## Ag7Cu in Fmmm, no. 69
WC results
volume: 16 Å³/atom

## cubic AlAs
r2SCAN results
volume: 23 Å³/atom
experiment: volume = 22.67 Å³/atom (diffraction)

## zinc-blende InN
N12 results
volume: 15 Å³/atom
experiment: InN (P63mc): volume = 15.39 Å³/atom (diffraction)

## TiRh2Ge2 in I4/mmm, +3% biaxial strain in the (001) plane
r2SCAN results
volume: 16 Å³/atom

## Pb6S2Te3Se in Amm2
HSE06 results
volume: 31 Å³/atom

## Mg4ZnSe5 in R3m, at 1.5 GPa
PET-MAD-S 1.6 (machine-learned potential) results
volume: 25 Å³/atom

## MgAsPN4 in Cc, no. 9
PET-MAD-S 1.6 (machine-learned potential) results
volume: 12 Å³/atom

## Ga2B2P3Sb in R3m, no. 160
HSE06 results
volume: 18 Å³/atom

## Au8SnSi in P-42m
WC results
volume: 19 Å³/atom

## NaNbO3 in R3m, no. 160
mBEEF results
remark: doubtful: the cell isn't fully relaxed
volume: 12 Å³/atom
experiment: NaNbO3 (Pbcm): volume = 11.89 Å³/atom (diffraction)

## K2CuCl in Cmcm, no. 63
PET-MAD-S 1.6 (machine-learned potential) results
volume: 32 Å³/atom

## Mo3Cu in Cmmm, no. 65
MACE-MPA-0 (machine-learned potential) results
volume: 15 Å³/atom

## Ba2ZrTiS6 in Fm-3m, no. 225
BLYP results
volume: 25 Å³/atom

## CrAl2 in P6/mmm, no. 191
HSE06 results
volume: 13 Å³/atom

## YNi2Ga in R-3m, no. 166
TPSS results
volume: 16 Å³/atom

## Al4N3P in Cm, no. 8
PET-OMat-S (machine-learned potential) results
volume: 13 Å³/atom

## Cd3HgTe4 in R3m, no. 160, under 2 GPa pressure
Stillinger-Weber (force field) results
volume: 32 Å³/atom

## T′-La2CuO4 in I4/mmm, -2% biaxial strain in the (001) plane
PET-OMAD-S (machine-learned potential) results
volume: 14 Å³/atom
experiment: unstrained La2CuO4 (Cmce): volume = 13.58 Å³/atom (diffraction)

## BeZn3Te4 in P-43m, no. 215
r2SCAN+D3(BJ)-ATM results
volume: 27 Å³/atom

## pyrochlore Lu2Ti2O7, +0.5% isotropic strain within the (001) plane
PET-OMat-S (machine-learned potential) results
volume: 12 Å³/atom

## hexagonal Na3P
MACE-MPA-0 (machine-learned potential) results
volume: 23 Å³/atom
experiment: volume = 23.32 Å³/atom (165 K, diffraction)

## BeZn2CdTe4 in P-42m
TM results
volume: 28 Å³/atom

## TiMoZn4 in P4/mmm
PBEsol results
volume: 14 Å³/atom

## W3In in Pm-3n
LDA results
volume: 16 Å³/atom

## MgCdSnS3 in P3m1, no. 156
HSE06 results
volume: 21 Å³/atom

## SnF3 in Fm-3m, no. 225
WC results
volume: 20 Å³/atom

## Au3VTe4 in P-43m, no. 215
r2SCAN results
volume: 31 Å³/atom

## BaMg3O4 in Pm-3m, no. 221
vdW-DF2 results
volume: 15 Å³/atom

## HfPd2 in P6/mmm, no. 191
PET-OMat-S (machine-learned potential) results
volume: 17 Å³/atom

## thortveitite-type Sc2Si2O7
MS1 results
volume: 12 Å³/atom
experiment: volume = 11.47 Å³/atom (diffraction)

## Pd2InSn in P4/mmm, no. 123
PBEsol results
volume: 18 Å³/atom

## KAgTe in P-6m2, no. 187
r2SCAN+SOC results
volume: 32 Å³/atom